Task: estimate the Ziman's formula (on r2SCAN's electron-phonon coupling, with PBEsol's spin-orbit correction) result for rhombohedral Sc2BiTe [No. 166].
Answer: (1/ρ)(dρ/dT) of the phonon-limited resistivity at 300 K in r2SCAN with any SOC correction 0.357 % per K

Q: What does GGA-PBEsol give for the (110) surface of Ag4SiO4 [P42/n]?
A: The surface formation energy is 0.7 J m-2.

Q: What does r²SCAN give for HfCuSi2 [P4/nmm]?
A: The E_form is -0.5 eV/atom.

Task: estimate the r²SCAN result for hexagonal BaSb [No. 189].
Answer: volume per atom 44 Å³ per atom

Q: What does r²SCAN give for orthorhombic ZrAl2 [No. 65]?
A: The volume per atom is 18 Å³ per atom.

Task: estimate the r2SCAN+rVV10 result for tetragonal Cu2GaAlS4 [No. 82].
Answer: volume per atom 18 Å³ per atom

Task: estimate the HSE result for Sr6ZrO8 [Fm-3m].
Answer: E_form -3.0 eV/atom

Task: estimate the G0W0 from r2SCAN result for SrAlGe [P-6m2].
Answer: reduction in band dispersion at EF by G₀W₀ corrections to r²SCAN 2 %, occupied bandwidth from G₀W₀ on top of r²SCAN 6.40 eV and quasiparticle renormalization factor Z at EF from G₀W₀ on top of r²SCAN 0.703

Task: estimate the r²SCAN result for cubic LiYB12 [No. 225].
Answer: mass density 2.70 g/cc, ΔE vs. competing phases 28 meV/atom, E_coh 6.01 eV/atom and electronic DOS g(EF) 0.04 per eV per atom

Q: What does r²SCAN give for trigonal Ca4V2O9 [No. 165]?
A: The volume per atom is 12 Å³ per atom.

Q: What does r²SCAN give for rhombohedral CdGaAsS [No. 160]?
A: The E_form is -0.6 eV/atom.

Task: estimate the r²SCAN result for the (11-20) surface of Sr3CaSi8 [R32].
Answer: surface formation energy 0.8 J m-2

Q: What does r²SCAN give for orthorhombic VMnGa5 [No. 65]?
A: The elastic shear modulus is 70 GPa and the Young's modulus E is 172 GPa.

Q: What does the Bethe-Salpeter equation (on r2SCAN's bands) give for rhombohedral Ca3UO6 [No. 148]?
A: The BSE binding energy of the lowest singlet exciton is 1.862 eV, the exciton singlet–triplet splitting is 493.4 meV, the f_osc (first bright exciton, optimal polarization) is 0.2 per nm³, the total oscillator strength of the lowest bright exciton is 0.12 per nm³, the energy spacing from the lowest singlet exciton (S1) to the first nondark one is 1149 meV and the energy of the first bright exciton relative to the lowest singlet exciton is 1283 meV.

Task: estimate the r²SCAN result for L12 TiZn3.
Answer: volume per atom 15 Å³ per atom
When it is measured, the volume is 15.20 Å³/atom (diffraction).

Task: estimate the r²SCAN result for Sr3(BO3)2 [Pnnm].
Answer: incompressibility 85 GPa

Task: estimate the HSE result for hexagonal NaBeAs [No. 194].
Answer: calculated Eg (direct) 2.10 eV, mass density 3.16 g/cc and ΔE vs. competing phases -107 meV/atom
As measured, it has a density of 3.16 g/cm³ (Ni2In type, directly measured density).

Task: estimate the r²SCAN result for orthorhombic TbAl4 [No. 74].
Answer: mass density 4.70 g/cc, ΔE vs. competing phases 13 meV/atom and electronic DOS g(EF) 0.25 per eV per atom
As measured, TbAl4 (phase not stated) has a density of 4.661 g/cm³ (X-ray density).

Q: What does HSE give for tetragonal In2Se2S [No. 109]?
A: The calculated E_gap is 2.3 eV.

Task: estimate the r²SCAN result for rhombohedral Nb6Zn7 [No. 166].
Answer: incompressibility 162 GPa

Task: estimate the Boltzmann equation in r2SCAN result for tapiolite FeTa2O6.
Answer: relative coherence contribution to the lattice thermal conductivity at 300 K (BTE, r2SCAN) 10.82 % and r2SCAN BTE mode-averaged phonon linewidth normalized by frequency at 300 K 3.24 %

Q: What does HSE give for cubic Cs2AgScCl6 [No. 225]?
A: The calculated Eg (direct) is 4.98 eV.

Q: What does r2SCAN+rVV10 give for trigonal Cd2SeS [No. 156]?
A: The incompressibility is 58 GPa.

Q: What does r²SCAN give for monoclinic ScTa(PO4)2(SO4) [No. 9]?
A: The mass density is 3.43 g/cc, the ΔE vs. competing phases is 17 meV/atom and the E_coh is 5.86 eV/atom.